DFT results

sodium orthothioborate (C2/c, No. 15)
functional: r²SCAN+rVV10
cell volume per atom: 20 Å³ per atom
experiment: volume = 20.90 Å³/atom (diffraction)

PrIr2Zn4 (P42/mnm)
functional: r²SCAN+rVV10
shear modulus G: 25 GPa
E: 71 GPa

AgTa<sub>2</sub>Te<sub>4</sub> (C2/m, No. 12)
functional: HSE06 hybrid DFT
net magnetization: 0.0 Bohr magnetons per atom

Na<sub>3</sub>MoO<sub>4</sub> (Pmn2<sub>1</sub>, No. 31)
functional: r²SCAN+U+rVV10
cell volume per atom: 14 Å³ per atom

YCu<sub>9</sub>Sn<sub>2</sub> (P4/mbm, No. 127), (001) face
functional: RPBE
H adsorption energy (RPBE): -0.05 eV
O adsorption energy (RPBE): -0.15 eV
RPBE adsorption energy of H relative to that of O: 0.10 eV

LaPd<sub>2</sub>Al<sub>3</sub> (P6/mmm, No. 191), (11-20) face
functional: r2SCAN meta-GGA
WF: 3.9 eV

MAX-phase Ti<sub>2</sub>GaC
functional: GGA-PBEsol
density: 5.52 g/cm^3
energy relative to the most stable decomposition products: -23 meV atom⁻¹
total density of states (TDOS) at E<sub>F</sub>: 0.32 per eV per atom

beta-magnesium molybdate, Mo<sub>Mg</sub> center
functional: r²SCAN, against HSE06's band edges
donor energy level below the bottom of the conduction band: 1.00 eV
energy of the defect's acceptor level (E<sub>VBM</sub> = 0): 4.76 eV
min(E<sub>T</sub> − E<sub>V</sub>, E<sub>C</sub> − E<sub>T</sub>) for the deepest defect level: 2.22 eV

Sr<sub>7</sub>CaMnTi<sub>7</sub>O<sub>24</sub> (R3m, No. 160), (11-20) face
functional: r²SCAN+U+rVV10
remark: perhaps lowered by a distortion
specific surface energy: 1.8 J m-2

Ag<sub>8</sub>BiGa<sub>7</sub>O<sub>16</sub> (P1, No. 1), (111) face
functional: r2SCAN meta-GGA
remark: may be polar
specific surface energy: 0.8 J m-2

Ti4MnRu3 (P4/mmm), (110) surface
functional: r2SCAN meta-GGA
specific surface energy: 2.5 J m-2

Ca<sub>5</sub>Sb<sub>2</sub>Te<sub>2</sub> (Cmce, No. 64)
functional: r2SCAN meta-GGA
net magnetization: 0.0 Bohr magnetons per atom

MnRh<sub>16</sub>Pt<sub>7</sub> (Cm, No. 8)
functional: r2SCAN meta-GGA
largest atomic magnetic moment: 3.78 μ_B
magnetization: 0.00 T
magnitude of the spin polarization at the Fermi level: 0.00 %
energy of the lowest non-ferromagnetic order relative to the ferromagnetic state: -22 meV per magnetic atom

Pt<sub>3</sub>In<sub>2</sub>Bi (Cmcm, No. 63)
functional: HSE06 with spin-orbit coupling
spin–orbit lowering of the HSE06 gap E<sub>g</sub>: 0.00 eV

Y<sub>5</sub>Sn<sub>4</sub> (Cmce, No. 64), (010) face
functional: r2SCAN meta-GGA
specific surface energy: 1.1 J m-2

Co<sub>3</sub>Ru<sub>4</sub> (R-3m, No. 166), (10-17) face
functional: r2SCAN meta-GGA
remark: perhaps lowered by a distortion
specific surface energy: 2.4 J m-2

TiNb<sub>2</sub>Te<sub>6</sub> (C2/m, No. 12)
functional: vdW-DF3-opt2
calculated electronic band gap: 0.0 eV

MgZn<sub>2</sub>S<sub>3</sub> (Fdd2, No. 43)
functional: r²SCAN+rVV10
cell volume per atom: 20 Å³ per atom

Sc30Ti6N36H (P1), no spin
functional: r2SCAN meta-GGA
cell volume per atom: 11 Å³ per atom

LiPd<sub>7</sub> (Fm-3m, No. 225), (111) face
functional: r2SCAN meta-GGA
specific surface energy: 1.5 J m-2

MnCo<sub>5</sub> (P-3m1, No. 164)
functional: r2SCAN meta-GGA
incompressibility: 187 GPa

Zr<sub>2</sub>CoAl<sub>3</sub> (R-3m, No. 166)
functional: r2SCAN meta-GGA
incompressibility: 125 GPa

RhTi<sub>7</sub>(CO<sub>3</sub>)<sub>16</sub> (P-1, No. 2)
functional: r2SCAN meta-GGA
formation energy from the elements: -1.9 eV atom⁻¹

Pd<sub>5</sub>Ga<sub>2</sub> (Pnma, No. 62), treated as non-magnetic
functional: r2SCAN meta-GGA
cell volume per atom: 15 Å³ per atom
experiment: Pd5Ga2 (Pnma): volume = 14.69 Å³/atom (diffraction)